## B4SbP3 (P-43m)
GFN1-xTB (tight binding) results
mean atomic volume: 13 Å3/atom

## Sn2Pb3Si3 (R3m), +2% biaxial strain in the (0001) plane
PBE results
a-axis length: 4.573 Å
c: 44.23 Å
D_calc: 5.865 g/cm³
mean distance to the closest neighbouring atom: 2.732 Å
shortest center-to-vertex distance in the Pb coordination polyhedron: 2.715 Å
distance from Pb to its farthest first-shell neighbor: 2.970 Å

## cesium chloroplatinate (Fm-3m), +1.5% uniaxial strain along [001]
HSEsol results
calculated energy band gap: 3.4 eV
observed: unstrained Cs2PtCl6 (Fm-3m): optical gap 2.16 eV (powder)

## YScAl2N4 (C2/m)
PBEsol results
remark: without LO-TO splitting
highest phonon wavenumber at q = 0 (without LO–TO splitting): 665 cm⁻¹

## Mg4SSeTe2 (P-42m)
LDA results
formation energy from the elements: -1.0 eV per atom

## ordered HfSn0.25Ge0.25Si0.5O4 (P-4m2), -0.75% biaxial strain in the (001) plane
PBE results
a-axis length: 6.656 Å
c: 6.335 Å
D_calc: 7.204 g/cm³
mean distance to the closest neighbouring atom: 1.804 Å
shortest center-to-vertex distance in the Si coordination polyhedron: 1.646 Å
distance from Si to its farthest first-shell neighbor: 1.657 Å

## W3Mo4 (R3m), +0.75% uniaxial strain along [0001]
PBEsol results
a-axis length: 4.430 Å
c: 19.21 Å
D_calc: 14.27 g/cm³
mean distance to the closest neighbouring atom: 2.716 Å
shortest center-to-vertex distance in the W coordination polyhedron: 2.716 Å
distance from W to its farthest first-shell neighbor: 2.745 Å

## TaWN2 (Imm2), +1.5% biaxial strain in the (001) plane
PBE results
mean atomic volume: 11 Å3/atom

## aluminum nitride (P6_3/mmc), +1.5% uniaxial strain along [11-20]
PBE results
lowest zone-center optical phonon frequency (negative if imaginary): 154.6 cm⁻¹

## CoNi2Si6 (I4/mmm), at 1.5 GPa
PBEsol results
average DOS within approximately ±0.2 eV of the Fermi level: 0.147 states/eV per atom

## h-magnesium oxide (P6_3/mmc), -2.4% biaxial strain in the (11-20) plane
PBE results
total energy per atom referenced to zero strain: 7.722 meV per atom
mean in-plane normal stress in the tension-positive convention: -4.405 GPa

## CdZn2P2 (P-42m)
PET-OMat-S (machine-learned potential) results
remark: without LO-TO splitting
highest phonon wavenumber at q = 0 (without LO–TO splitting): 353 cm⁻¹

## RuNiSi4 (R-3m)
PBEsol results
a-axis length: 3.866 Å
c: 19.43 Å
D_calc: 5.392 g/cm³
mean distance to the closest neighbouring atom: 2.355 Å
shortest center-to-vertex distance in the Ni coordination polyhedron: 2.329 Å
distance from Ni to its farthest first-shell neighbor: 2.367 Å

## Sb2STe2 (C2/m), +1.5% shear strain between [010] and [100]
PBE+D3(BJ) results
total energy per atom referenced to zero strain: 0.452 meV per atom
stress in shear: 0.330 GPa

## AgCu5Sn2 (Pm)
PBEsol results
formation energy from the elements: 0.0 eV per atom

## Al (Fm-3m)
LDA results
C44: 39.62 GPa
observed: C44 28 GPa (fcc, single crystal, 298 K)